DFT results

* rhombohedral W3Mo3Al2 (R32, No. 155), neutral Al-on-Mo antisite (AlMo), 32-atom cell: r2SCAN meta-GGA density of states within about 0.4 eV of the Fermi level 0.424 states/eV per atom
* tetragonal MnSe (I-4m2, No. 119), Al-on-Mn substitution (AlMn), 1 in 16: AM05 (remark: doubtful: the moment doesn't fit the electron count, so bands are partly filled on this k-mesh) net spin moment of the cell 4.42 μB, largest spin moment on one atom 4.100 μB
* trigonal TaWSe2Te2 (P3m1, No. 156): r2SCAN meta-GGA density of states within about 0.4 eV of the Fermi level 0.391 states/eV per atom
* hexagonal La2Ni2AsP (P-6m2, No. 187): vdW-DF-cx density of states within about 0.4 eV of the Fermi level 0.548 states/eV per atom
* monoclinic MgZnSi2Sb2As2 (C2, No. 5): HSE06 hybrid DFT elastic Debye temperature 304.9 K
* wurtzite BAs (P63mc): DFT (PBEsol) volume 14 Å³/atom; vs experimental value: BAs (F-43m): volume = 13.63 Å³/atom (diffraction)
* (11-20) rhombohedral Fe2PtNi surface (R-3m, No. 166), 6.5 Å film: HSE12s calculated band gap 0.0 eV
* Ta10Nb (C2/m): r2SCAN meta-GGA lattice constant a 16.78 Å, lattice constant b 3.313 Å, lattice constant c 7.405 Å, density 15.91 g/cm³, mean distance to the nearest neighbour 2.853 Å, β of the conventional cell 105.2 °
* monoclinic Zn5SSe2Te2 (Cm, No. 8), neutral Zn vacancy (VZn) (next to 1 S and 3 Se), 30-atom cell: r2SCAN meta-GGA mean outward shift of the defect site's first shell of neighbours -0.042 Å, largest shift of a host atom 0.105 Å
* orthorhombic RuRhPtAl3 (Amm2, No. 38): PBEsol+DMFT largest lasting moment of a d shell in the paramagnet 0.059 μB, largest instantaneous moment of a d shell 1.360 μB, mass enhancement of the quasiparticles 1.069
* tetragonal YPdAs2 (P4/nmm, No. 129): r2SCAN meta-GGA density of states within about 0.2 eV of the Fermi level 0.700 states/eV per atom
* rhombohedral CoI3 (R-3, No. 148), sheet, 1 layer: evGW0@r²SCAN calculated band gap 3.1 eV
* trigonal BeZn2Se3 (P3m1, No. 156): HSE06 hybrid DFT lattice constant a 6.758 Å, lattice constant b 3.902 Å, lattice constant c 9.605 Å, density 4.939 g/cm³, mean distance to the nearest neighbour 2.345 Å, mean distance from Se to its 4 nearest neighbours 2.395 Å
* monoclinic Ni2AlP (P21/c, No. 14): HISS density of states within about 0.4 eV of the Fermi level 0.201 states/eV per atom
* rhombohedral InGa2AlO6 (R-3, No. 148): SevenNet-l3i5 (machine-learned potential) bulk modulus 164 GPa
* Au2AgZn, (110) film, about 10 Å thick, with In for the outermost Ag: HSE06 hybrid DFT (remark: doubtful) density of states within about 0.2 eV of the Fermi level 0.262 states/eV per atom